Compound, Symmetry, System, experiment, Functional, Result
Ge2P2Te, -, isolated sheet, -, DFT-PBEsol, softest optical mode frequency at q = 0 (negative if unstable) 14.58 1/cm
hexagonal niobium phosphide (Nb5P6), P63/mcm, -, -, PET-OMat-S (machine-learned potential), B_0 116 GPa
ScPb2TaO6, Amm2, "+3.6% biaxial strain in the (010) plane, other dimensions held", -, SevenNet-l3i5 (machine-learned potential), softest optical mode frequency at q = 0 (negative if unstable) 41.55 1/cm
CoNi2Cu2, R3m, at 15 GPa, -, DFT (LDA), total magnetic moment per atom 0.4 Bohr magnetons per atom
tetragonal LuNi2B2C (lutetium nickel borocarbide), I4/mmm, at 4 GPa, -, DFT-PBE, DOS within ~0.2 eV of E_F 0.487 states/eV per atom
SnMoSe2Te2, -, sheet, -, DFT-PBE, calculated band gap 0.0 eV
wurtzite cadmium telluride, P63mc, +0.5% uniaxial strain along [1-100], unstrained CdTe (F-43m): volume = 34.01 Å³/atom (diffraction), PET-OMat-S+D3(BJ) (machine-learned potential), atomic volume 35 Å3/atom
rhombohedral potassium yttrium sulfide (KYS2), R-3m, -, -, PET-MAD-S 1.6+D3(BJ) (machine-learned potential), enthalpy of formation -2.3 eV per atom
rhombohedral ordered Sn0.125Si0.375Ge0.5, R3m, -2.4% biaxial strain in the (10-10) plane, -, SevenNet-0 (machine-learned potential), atomic volume 23 Å3/atom
cubic niobium nickel silicide (NbNiSi), F-43m, -, -, optB88-vdW, B_0 175 GPa
monoclinic ordered In0.5Ga0.5As, Cm, +0.8% uniaxial strain along [010], -, DFT (LDA), atomic volume 25 Å3/atom
trigonal ordered Ga0.5Al0.5N, P3m1, -1.6% biaxial strain in the (11-20) plane, -, DFT-PBE, low-frequency dielectric constant 10